- 3R-WS2 (#160), external pressure of 1 GPa: optB88-vdW lowest optical phonon at the zone centre (negative if imaginary) 288.5 cm⁻¹
- α-cristobalite SiO2 (#92), external pressure of 12 GPa: revPBE+D3 volume 10.3 Å³/atom; vs experimental value: SiO2 (P41212) at ambient pressure: volume = 14.35 Å³/atom (diffraction)
- Ru6GeAs (R-3m): PBEsol volume 13.8 Å³/atom
- suzukiite (BaVSi2O7): r2SCAN net moment 0.09 μB/atom
- orthorhombic O6 Pb2 Sn1 Ti1 (#44): mBJ mean electron mass 0.51 m_e
- orthorhombic ordered In0.2Ga0.4Al0.4Sb (#44): PBEsol (remark: doubtful: the gap is so narrow that the bands may be inverted) hole mass (harmonic mean over directions) 0.062 m_e
- hexagonal Mo1 Se1 Te1 (#187): rev-vdW-DF2 theoretical smallest direct gap 0.598 eV
- tetragonal AgI, biaxially strained by -1.5% in the (001) plane: PBE+D3 energy relative to the unstrained cell 0.672 meV/atom, mean in-plane stress, positive in tension -0.236 GPa
- Ge6S3Se2Te (P4/mmm): SevenNet-l3i5 (machine-learned potential) lowest optical phonon at the zone centre (negative if imaginary) -160.0 cm⁻¹
- CuSiP2 (I-42d), +1.2% biaxial strain in the (001) plane: PBE strain normal to the (001) plane -1.462 %
- tetragonal Co2 Fe1 Ni4 Pt1 (#115): EAM (force field) elastic constant C44 110.1 GPa, Poisson's ratio (Hill average) 0.342, longitudinal speed of sound in a polycrystal 4.904 km/s, transverse speed of sound in a polycrystal 2.404 km/s, elastic Debye temperature 358.3 K
- rhombohedral Cu4 Ni2 Pt1 (#160), +2% uniaxial deformation along [0001]: PBE volume 12.5 Å³/atom
- cubic SrHfO3 (#221), -0.8% uniaxial deformation along [110]: PBE volume 14.1 Å³/atom
- YSc2N3 (C2/m), +1.5% biaxial strain in the (001) plane: PBE volume 12.9 Å³/atom
- RuCo7 (Amm2): PBE longest distance from Ru to its first shell of neighbours 2.569 Å
- L12 Fe3Pd (#221): PBEsol net moment 2.09 μB/atom
- Nb3Sn (Pm-3m), -1.5% biaxial strain in the (111) plane, other dimensions held: r2SCAN mean distance to the nearest neighbour 2.933 Å, shortest distance from Nb to its first shell of neighbours 2.933 Å, longest distance from Nb to its first shell of neighbours 2.963 Å
- rhombohedral Al1 In1 O3 (#160), +1.6% strain along [0001], no Poisson relaxation: SevenNet-l3i5+D3(BJ) (machine-learned potential) lowest optical phonon at the zone centre (negative if imaginary) 171.1 cm⁻¹
- rhombohedral Ge1 Hg1 Te2 (#166): PET-MAD-S 1.6 (machine-learned potential) elastic constant C44 9.49 GPa, Poisson's ratio (Hill average) 0.359, longitudinal speed of sound in a polycrystal 2.957 km/s, transverse speed of sound in a polycrystal 1.388 km/s, elastic Debye temperature 154.0 K
- rhombohedral Ag2 O6 Sn1 W1 (#148): PET-OMat-S (machine-learned potential) (remark: without LO-TO splitting) top optical phonon 817 cm-1
- wurtzite BN, +2% uniaxial deformation along [0001]: PBE+D3(BJ) static permittivity 7.0; vs experimental value: unstrained BN (phase not stated): static permittivity = 4 (ceramic, 298 to 373 K, at 10 MHz)
- hexagonal ordered Ge0.5Si0.5O2 (#186), external pressure of 10 GPa: PBEsol lattice constant a 5.359 Å, lattice constant c 8.744 Å, density 2.515 g/cm³, mean distance to the nearest neighbour 1.603 Å, shortest distance from Ge to its first shell of neighbours 1.696 Å, longest distance from Ge to its first shell of neighbours 1.696 Å
- cubic Au3 Cd1 (#221): SCAN density of states within about 0.2 eV of the Fermi level 0.304 states/eV per atom
- CsCl-type NiMn, -1.5% uniaxial deformation along [111]: PBEsol net moment 2.15 μB/atom
- SnSi2CGe2 (Imm2), +2.4% uniaxial strain along [010], other dimensions held: PBE density of states within about 0.2 eV of the Fermi level 0.016 states/eV per atom, energy relative to the unstrained cell 6.410 meV/atom, uniaxial stress, positive in tension 4.211 GPa
- rhombohedral ordered In0.2Al0.8N (#160): PBEsol mean electron mass 0.28 m_e
- hexagonal Ag1 Au1 Ba2 Bi2 (#187): LDA volume 30.7 Å³/atom
- rhombohedral Cs1 Lu1 S2 (#166): r2SCAN mean electron mass 0.45 m_e
- BaPd2CTe (P4mm): PBEsol density 7.896 g/cm³, mean distance to the nearest neighbour 2.506 Å, lattice constant a 3.912 Å, lattice constant c 6.730 Å, mean distance from the Te site to its 5 nearest neighbours 2.838 Å
- InGaSTe (Pm): HSE06@PBE theoretical smallest direct gap 1.688 eV
- SrY2CoO5 (Immm), +1.2% biaxial strain in the (001) plane: PBEsol (remark: doubtful: the k-mesh, or the interpolation on it, may be too coarse) net moment 0.24 μB/atom
- rhombohedral ordered Mg0.5Cd0.5SnO3 (#146): MACE-MPA-0 (machine-learned potential) volume 12.5 Å³/atom